Calculated properties

potassium copper niobium sulfide K2CuNbS4 (Fddd) / BLYP / calculated Eg (direct): 2.10 eV
Gd(NO3)(OH)2 (P21), structure relaxed with r2SCAN+rVV10 / r2SCAN0 / calculated Eg (direct): 6.71 eV
cooperite (PtS), using the r²SCAN-relaxed structure / G0W0 from r2SCAN / calculated Eg (direct): 1.46 eV [lab value: optical gap = 1.4 eV (at an unstated temperature, by diffuse reflectance)]
rutile ZnF2 (P42/mnm) / HSE06+D3 / calculated Eg (direct): 6.17 eV [lab value: band gap = 7.0 eV]
K3NaSn3Se8 (P4/nbm) / r2SCAN0 / calculated Eg (direct): 3.44 eV
scheelite-type SrMoO4 / HSE06+D3 / calculated Eg (direct): 5.40 eV
benitoite-type BaTiSi3O9 / r2SCANh / calculated Eg (direct): 4.72 eV
olivine Co2SiO4 / PBE0 / calculated Eg (direct): 4.99 eV
Fe2BP3O12 (P63/m) / vdW-DF-cx / calculated Eg (direct): 1.33 eV
K2Si2O5 (Cc) / r2SCANh / calculated Eg (direct): 5.96 eV
barium terbium niobium oxide Ba2TbNbO6 (I4/m) / DFT (r2SCAN) (remark: 4f levels left out) / calculated Eg (direct): 3.61 eV
Ag2Nb(S2)(P2S6) (Pnma) / BLYP / calculated Eg (direct): 1.66 eV